crystal; symmetry; system; experiment; theory; remark; result
tetragonal Sr₂Zn; I4/mcm, No. 140; -; -; OFR2; doubtful: it includes the strain energy of another functional's geometry; E_form -0.08 eV per atom
NbMoS3Se; P3m1; -0.75% uniaxial strain along [11-20]; -; r²SCAN+D3(BJ); -; "unit-cell edge length a 3.285 angstrom; c lattice constant 12.37 angstrom; density 5.254 g/cm^3; ⟨dNN⟩ 2.453 angstrom; shortest Se nearest-neighbour distance 2.526 angstrom; longest Se bond length in the first coordination shell 2.533 angstrom"
CoPd3; P4/mmm; -1% biaxial strain in the (001) plane; -; DFT (PBEsol); without LO-TO splitting; highest Γ-point phonon frequency 256 1/cm
orthorhombic CdSeO₄; Pmn2₁, No. 31; -; -; r2SCAN meta-GGA; -; "softest optical mode frequency at q = 0 (negative if unstable) 65.29 1/cm; average lattice thermal conductivity at 300 K 1.782 W/m-K; κl,avg (300 K, no isotope scattering) 1.788 W/m-K"
trigonal ordered MgS₀.₅Te₀.₅; P3m1, No. 156; -; -; HSE06 hybrid DFT; -; calculated energy gap 2.30 eV
trigonal HfZrS₃Te; P3m1, No. 156; biaxial ε∥ = +1.5%, (0001) plane; -; rVV10; without LO-TO splitting; highest Γ-point phonon frequency 303 1/cm
monoclinic Ca₂La₄CoNi₃; Cm, No. 8; biaxial ε∥ = -1%, (001) plane; -; r2SCAN meta-GGA; -; V/N 26.3 A^3/atom
triclinic CuAg₃Si₂Se₆; P1, No. 1; at p = 1.5 GPa; -; DFT-LDA; -; V/N 22.0 A^3/atom
monoclinic NaZrPO₅; C2/c, No. 15; -; -; r2SCAN meta-GGA; -; calculated energy gap 4.68 eV
monoclinic Y₄Hf₃ZrAs₄; C2/m, No. 12; -; -; r2SCAN meta-GGA; -; avg. NN distance at the As site (9 neighbors) 2.951 angstrom
monoclinic Bi₃SbO₂Te₄; Cm, No. 8; -; -; MACE-MPA-0+D3(BJ) (machine-learned potential); without LO-TO splitting; highest Γ-point phonon frequency 529 1/cm
rhombohedral Mg₂YNbO₆; R3, No. 146; at the lattice parameters of Mg₂ScNbO₆; -; HSE06 hybrid DFT; -; calculated energy gap 5.41 eV
orthorhombic Cd₂HgMgTe₄; Pmm2, No. 25; -; -; evGW0@r²SCAN; -; calculated energy gap 1.63 eV
monoclinic InGa₂N₂As; Cm, No. 8; -; -; PET-OMat-S (machine-learned potential); -; V/N 16.5 A^3/atom
orthorhombic Ti₄Zr₄BiSb₃; Amm2, No. 38; -; -; DFT-LDA; doubtful: it includes the strain energy of another functional's geometry; E_form -0.44 eV per atom
eitelite Na₂MgC₂O₆; -; -; volume 10.54 Å³/atom (diffraction); PET-OMAD-S+D3(BJ) (machine-learned potential); -; V/N 10.2 A^3/atom
SrZn2SiAs; I4mm; -; -; PET-OMAD-S (machine-learned potential); -; "stiffness matrix element C44 11.47 GPa; VRH Poisson's ratio 0.340; polycrystalline P-wave velocity 4.084 km s⁻¹; transverse wave speed cT in a polycrystalline solid 2.013 km s⁻¹; Debye temperature ΘD from the average sound velocity 248.6 K"
orthorhombic KCuSe; Cmcm, No. 63; -; KCuSe (P63/mmc): volume 24.06 Å³/atom (diffraction); r2SCAN meta-GGA; -; V/N 27.7 A^3/atom
hexagonal Ti₄C₂GeSn; P-6m2, No. 187; -; -; r2SCAN meta-GGA; -; E_form -0.88 eV per atom
tetragonal V₃Cu₂; I4/mmm, No. 139; -; -; HSE06 hybrid DFT; -; electronic density of states near the Fermi level (within about 0.2 eV) 0.510 states/eV per atom
orthorhombic TaPtAl; Imma, No. 74; -; -; HSEsol; -; electronic density of states near the Fermi level (within about 0.2 eV) 0.420 states/eV per atom
tetragonal PtZn₂; I4/mmm, No. 139; at the lattice parameters of PtAu₂; -; DFT (PBEsol); doubtful; mean Fermi velocity ⟨vF⟩ 8.161 10⁵ m/s
cubic BAs; F-43m, No. 216; uniaxial [001] strain of +2%; unstrained BAs (cubic (zinc blende), F-43m): band gap 1.82 eV (single crystal, 300 K, UV-visible absorption); evGW0@r²SCAN; -; calculated energy gap 1.85 eV
monoclinic Sr₂Ag₂S₂Se; C2/m, No. 12; -; -; r2SCAN meta-GGA; -; calculated energy gap 1.43 eV